Computed values

r²SCANh gives Mg3Mo2H18 (P-3) a magnetization M of 0.0 Bohr magnetons per atom. r²SCAN predicts that MnB (Cmcm) has a magnetization M of 1.0 Bohr magnetons per atom. When it is measured, the saturation moment per atom is 0.77 μB (10 K, vibrating-sample magnetometry). r²SCAN predicts that dhcp FeH (P63/mmc, no. 194) has a magnetization M of 1.3 Bohr magnetons per atom. When FeH (ε' (double hcp), P63/mmc) is measured, the saturation moment per atom is 1.1 μB (0 K, approximate, x about 1). r²SCAN+rVV10 predicts that BTe (P-3, no. 147) has a magnetization M of 0.0 Bohr magnetons per atom. r²SCAN gives molybdenum manganese aluminum germanide (MoMn3Al2Ge2) (P-4m2, no. 115) a magnetization M of 0.3 Bohr magnetons per atom. r²SCAN gives vanadium cobalt beryllium boride (V2CoBeB6) (Amm2, no. 38) a magnetization M of 0.0 Bohr magnetons per atom. r²SCAN+rVV10 predicts that Na3Cd4SbS8 (P-43m, no. 215) has a magnetization M of 0.0 Bohr magnetons per atom. r²SCAN predicts that Ba2HfIrO6 (R-3m) has a magnetization M of 0.0 Bohr magnetons per atom. r²SCAN+rVV10 gives Si3As2Se3 (P-4, no. 81) a magnetization M of 0.0 Bohr magnetons per atom. r²SCAN+U gives aluminum titanium oxide (Al2Ti3O5) (P21/m, no. 11) a magnetization M of 0.0 Bohr magnetons per atom. r²SCAN predicts that vanadium iron boride (V12Fe5B2) (Amm2, no. 38) has a magnetization M of 0.2 Bohr magnetons per atom. r²SCAN predicts that barium zinc tungsten telluride (BaZnW2Te6) (P-1, no. 2) has a magnetization M of 0.0 Bohr magnetons per atom. r²SCAN gives copper iridium oxide (CuIrO4) (P21/c, no. 14) a magnetization M of 0.0 Bohr magnetons per atom. LAK predicts that strontium magnesium zinc phosphide (Sr2Mg3ZnP4) (P3m1, no. 156) has a magnetization M of 0.0 Bohr magnetons per atom. r²SCAN gives yttrium indium sulfide (Y3In5S12) (P2/c, no. 13) a magnetization M of 0.0 Bohr magnetons per atom. r²SCAN+rVV10 gives WO3(N2O4) (P-421m, no. 113) a magnetization M of 0.0 Bohr magnetons per atom.